Simulation summary

Crystal; Symmetry; Case; lab value; Theory; Remark; Result
rock-salt cobalt(II) oxide; Fm-3m, No. 225; -; zone-centre LO phonon 520 cm⁻¹ (rock-salt, neutron scattering); r2SCAN+U; with HSE06's ε∞; highest Γ-point phonon frequency including LO-TO splitting 581 1/cm
B2 cesium iodide; -; r2SCAN+rVV10 optimized structure; band gap 6.4 eV (host lattice of activated phosphor); an optimally tuned hybrid with spin-orbit coupling; -; theoretical bandgap energy 6.27 eV
SrO2; I4/mmm; -; formation enthalpy -633.4 kJ/mol (298 K); DFT-PBEsol; -; formation energy per atom -1.97 eV per atom
L12 uranium trialuminide; -; -; volume 19.23 Å³/atom (diffraction); rev-vdW-DF2; -; cell volume per atom 19.4 Å^3/atom
pyrite-type PtSb2; Pa-3; -; a = 6.44 Å; vdW-DF3-opt2; -; a-axis length 6.520 Å
CdO; Fm-3m; -; zone-centre LO phonon 65.5 meV; optB88-vdW; the same as without the splitting, since it is a metal in optB88-vdW; highest Γ-point phonon frequency including LO-TO splitting 247 1/cm
rock-salt niobium monocarbide; -; -; -; rVV10; the same as its TO mode, since it is a metal in this method; ν_LO(Γ) 498 1/cm
EuIr2Si2; I4/mmm; -; -; HSE06+D3; -; net magnetic moment μ 1.40 μ_B/atom